DFT results

Task: estimate the r2SCAN meta-GGA result for BaNi3Se4 (C2/m).
Answer: density ρ 5.39 g/cc, energy relative to competing phases 95 meV per atom and E_coh 4.03 eV atom⁻¹

Q: What does r2SCAN meta-GGA give for Cu2BeO4 (Fd-3m)?
A: The V/N is 8.7 A^3/atom.

Task: estimate the r2SCAN meta-GGA result for Ba3Cu2O5 (P2221).
Answer: maximum magnetic moment on an individual atom 0.58 Bohr magnetons, net magnetization 0.00 T and magnetic energy difference ΔE = E_other − E_FM (lowest-energy other order) -2 meV per magnetic atom

Task: estimate the r2SCAN meta-GGA result for Fe2AlIrO6 (Pnnm).
Answer: density ρ 6.80 g/cc, energy relative to competing phases 179 meV per atom and E_coh 5.41 eV atom⁻¹

Task: estimate the r2SCAN+rVV10 result for MgIn2SnO6 (Pna2_1).
Answer: density ρ 6.29 g/cc and E_coh 4.86 eV atom⁻¹

Q: What does r2SCAN meta-GGA give for K3DyF6 (P3m1)?
A: The density ρ is 3.14 g/cc and the energy relative to competing phases is 148 meV per atom.

Task: estimate the r2SCAN meta-GGA result for Sr2CoRh3 (R-3m).
Answer: maximum magnetic moment on an individual atom 2.07 Bohr magnetons, net magnetization 0.00 T, magnitude of the spin polarization at the Fermi level 0.00 % and magnetic energy difference ΔE = E_other − E_FM (lowest-energy other order) -9 meV per magnetic atom

Q: What does r2SCAN meta-GGA give for Ca2CuSnGeAs (P63mc)?
A: The net magnetization is 0.00 μB/atom.

Task: estimate the r2SCAN+rVV10 result for ScSiBi4 (P-1).
Answer: density ρ 8.48 g/cc, energy relative to competing phases 72 meV per atom, E_coh 3.43 eV atom⁻¹ and electronic DOS g(E_F) 0.36 per eV per atom

Task: estimate the GGA-PBEsol result for Fe4ZnSi3 (Im-3m).
Answer: V/N 10.5 A^3/atom

Task: estimate the r2SCAN meta-GGA result for TaPt3 (Pm-3m).
Answer: enthalpy of formation -0.57 eV atom⁻¹

Task: estimate the r2SCAN+rVV10 result for WNF (P21/c).
Answer: net magnetization 0.00 μB/atom

Q: What does r2SCAN meta-GGA give for a (001)-oriented surface of SbSI (antimony sulfoiodide) (Pnma)?
A: The surface energy σ is 0.11 J m⁻².

Q: What does r2SCAN+rVV10 give for MnZrSe3 (I41/amd)?
A: The V/N is 24.8 A^3/atom.

Q: What does r2SCAN+DMFT at 600 K with a fixed double counting, paramagnetic give for CuMg4Mo6N12 (P312) (double counting: fixed, bands: r2scan, kelvin: 600)?
A: The DMFT gap in the paramagnetic phase is 0.0 eV, the DMFT quasiparticle mass enhancement m*/m_b is 1.11, the DMFT electronic specific heat coefficient per formula unit is 12.0 mJ/(mol K²), the largest screened local moment along one axis from paramagnetic DMFT is 0.12 Bohr magnetons and the largest unscreened (instantaneous) local moment along one axis within DMFT is 0.68 Bohr magnetons.

Task: estimate the r2SCAN+rVV10 result for K2BaTe2 (Cmc21).
Answer: modulus of rigidity (G) 14 GPa and E-modulus 34 GPa

Q: What does r2SCAN meta-GGA give for a (103)-oriented surface of CuMg2AlTe4 (I-4)?
A: The surface energy σ is 0.47 J m⁻².

Q: What does r2SCAN meta-GGA give for Sc3MgFeCo (R3m) (NSP calculation)?
A: The enthalpy of formation is 0.17 eV atom⁻¹.

Q: What does r2SCAN+rVV10 give for TlPtAlSe4 (P-1) (NSP calculation)?
A: The enthalpy of formation is -0.53 eV atom⁻¹.

Task: estimate the r2SCAN+U result for NaVF5 (C2/c).
Answer: enthalpy of formation -3.07 eV atom⁻¹

Task: estimate the r2SCAN+rVV10 result for FeIn2SiSe6 (P1).
Answer: net magnetization 0.00 μB/atom

Task: estimate the r2SCAN meta-GGA result for KBaCu2Ti2S6 (Amm2) (remark: the magnetic order is undecided).
Answer: maximum magnetic moment on an individual atom 0.45 Bohr magnetons, net magnetization 0.05 T, magnitude of the spin polarization at the Fermi level 100 % and magnetic energy difference ΔE = E_other − E_FM (lowest-energy other order) 0.0 meV per magnetic atom

Experiment gives FeAl (Pm-3m) a volume of 12.32 Å³/atom (diffraction). Experiment gives FeAl (Pm-3m) a formation enthalpy of -50 kJ/mol (thermochemical measurement).
Task: estimate the the learned potential PET-OMATPES, at its own relaxed structure and not DFT's result for FeAl (R-3m).
Answer: V_0 (MLIP-relaxed structure) 12.59 A^3/atom, MLIP formation energy (MLIP-relaxed structures) -0.195 eV atom⁻¹ and ΔE_MLIP vs. competing phases (all phases MLIP-relaxed) 51 meV per atom

Task: estimate the r2SCAN+U result for SrV4O10 (P-1).
Answer: B_0 100 GPa